LaN2 in Fm-3m by rSCAN => average DOS within approximately ±0.2 eV of the Fermi level 1.383 states/eV per atom, Fermi velocity averaged over the Fermi surface 3.033 10⁵ m/s
Rh7Ag in Fm-3m by BEEF-vdW => average DOS within approximately ±0.2 eV of the Fermi level 1.701 states/eV per atom
Cr2AlC MAX phase in P63/mmc by r²SCAN => average DOS within approximately ±0.2 eV of the Fermi level 0.729 states/eV per atom, isotropic shear modulus μ (Hill approximation) 151.6 GPa, Young's modulus (Voigt–Reuss–Hill average) 364.9 GPa, elastic stiffness coefficient c11 405.3 GPa, elastic stiffness coefficient c12 92.63 GPa, elastic stiffness coefficient c13 114.9 GPa; vs expt.: shear modulus 121 GPa (ceramic), Young's modulus 288 GPa
LiSc4Co2 in R-3m by r²SCAN (remark: doubtful: it relaxed to a cell whose proportions differ from the given one's by over 8%) => average DOS within approximately ±0.2 eV of the Fermi level 0.703 states/eV per atom, isotropic shear modulus μ (Hill approximation) 23.64 GPa, Young's modulus (Voigt–Reuss–Hill average) 64.48 GPa, elastic stiffness coefficient c11 110.5 GPa, elastic stiffness coefficient c12 59.44 GPa, elastic stiffness coefficient c13 62.79 GPa
WCoCu in I4mm, keeping the WRuCu lattice by r²SCAN => average DOS within approximately ±0.2 eV of the Fermi level 0.670 states/eV per atom, Fermi velocity averaged over the Fermi surface 1.542 10⁵ m/s
Co2C in Pnnm, uniaxially strained by +0.8% along [001] by GGA-PBEsol => average DOS within approximately ±0.2 eV of the Fermi level 0.935 states/eV per atom, energy difference ΔE with respect to the unstrained lattice 0.483 meV/atom, axial stress under uniaxial loading (tensile positive) 2.546 GPa
Co3CuInSb in P3m1 by AM05 => average DOS within approximately ±0.2 eV of the Fermi level 0.790 states/eV per atom, degree of spin polarisation around EF 17.72 %, highest spin moment of any atom 0.347 μ_B
Ba2CoCuN in P4/mmm by BEEF-vdW => average DOS within approximately ±0.2 eV of the Fermi level 0.503 states/eV per atom, isotropic shear modulus μ (Hill approximation) 28.00 GPa, Young's modulus (Voigt–Reuss–Hill average) 71.56 GPa, elastic stiffness coefficient c11 94.50 GPa, elastic stiffness coefficient c12 22.33 GPa, elastic stiffness coefficient c13 17.51 GPa
CaIrO3-type Fe2O3 by rMS-RPBEl => average DOS within approximately ±0.2 eV of the Fermi level 0.429 states/eV per atom, degree of spin polarisation around EF 42.63 %, highest spin moment of any atom 4.060 μ_B; vs expt.: Fe2O3 (α, R-3c): ordered moment 4.9 μB (for Fe, 4.2 K)
Cu7In in Fm-3m by LDA => average DOS within approximately ±0.2 eV of the Fermi level 0.238 states/eV per atom
Rh3AgCu2Al2 in Pmmm by HSE06 => average DOS within approximately ±0.2 eV of the Fermi level 0.209 states/eV per atom
LuBiO2 in R-3m, -0.75% uniaxial strain along [0001] by rMS-RPBEl => average DOS within approximately ±0.2 eV of the Fermi level 0.123 states/eV per atom